Within DFT-LDA, rhombohedral Cd6As3P (R-3m) is found to have an energy of formation of 0.2 eV per atom. Ba2SbTaO6 (Fm-3m) (at 2.5 GPa) was studied in DFT-LDA, where its calculated smallest direct gap equals 1.533 eV. Within DFT (PBE), a 2D slab of ZrWS4 is found to have an energy of formation of -1.0 eV per atom. Within HSE06@PBE, rhombohedral SnZn2SiO6 (R3) ((0001) in-plane biaxial strain of +1%) is found to have a calculated band gap of 3.7 eV. monoclinic MoW7 (C2/m) was studied in r2SCAN meta-GGA, where its energy of formation equals 0.0 eV per atom. Within rev-vdW-DF2, trigonal ScGaB2N4 (P3m1) is found to have a density of 4.336 g/cm³, a mean distance to the nearest neighbour of 1.748 Å, a lattice constant a of 2.859 Å, a lattice constant c of 10.41 Å and a mean distance from the Sc site to its 4 nearest neighbours of 2.082 Å. orthorhombic Si15C (Amm2) was studied in SevenNet-0 (machine-learned potential), where its bulk modulus equals 87 GPa. B3N2Sb (P-6m2) was studied in rev-vdW-DF2, where its energy of formation equals 0.2 eV per atom. Within PBE+D3(BJ), B1 indium monoarsenide is found to have a density of states within about 0.2 eV of the Fermi level of 0.572 states/eV per atom and a mean Fermi velocity of 8.267 10⁵ m/s. Within DFT (PBEsol), cubic tungsten(II) oxide (WO) (Pm-3m) is found to have a Poisson's ratio (Hill average) of 0.338, a longitudinal speed of sound in a polycrystal of 5.820 km/s, a transverse speed of sound in a polycrystal of 2.878 km/s and an elastic Debye temperature of 426.3 K. orthorhombic TaTi2CrC4 (Cmmm) was studied in DFT (PBE), where its lattice constant a equals 6.080 Å, its lattice constant b equals 8.634 Å, its lattice constant c equals 3.073 Å, its density equals 7.756 g/cm³, its mean distance to the nearest neighbour equals 2.142 Å and its shortest distance from Cr to its first shell of neighbours equals 2.124 Å. In the lab, PdSi (Pnma) shows a density of 7.693 g/cm³ (MnP type, X-ray density) and a = 5.617, b = 3.391, c = 6.153 Å (diffraction, on the paper's own axes). MnP-type palladium monosilicide was studied in DFT (PBE), where its density equals 7.421 g/cm³, its mean distance to the nearest neighbour equals 2.456 Å, its lattice constant a equals 5.614 Å, its lattice constant b equals 3.470 Å, its lattice constant c equals 6.181 Å and its mean distance from the Pd site to its 10 nearest neighbours equals 2.683 Å. Within r2SCAN meta-GGA, monoclinic B4N3Sb (Cm) is found to have an energy of formation of -0.4 eV per atom. Within rSCAN, ScGaO3 (Pnma) (remark: doubtful: it includes the strain energy of another functional's geometry) is found to have an energy of formation of -3.0 eV per atom. MoW2S9 (Cmmm) (at 3 GPa) was studied in r2SCAN meta-GGA, where its density of states within about 0.4 eV of the Fermi level equals 0.547 states/eV per atom. Ga4NPSb2 (R3m) (at 1 GPa) was studied in r2SCAN meta-GGA, where its density of states within about 0.2 eV of the Fermi level equals 0.117 states/eV per atom.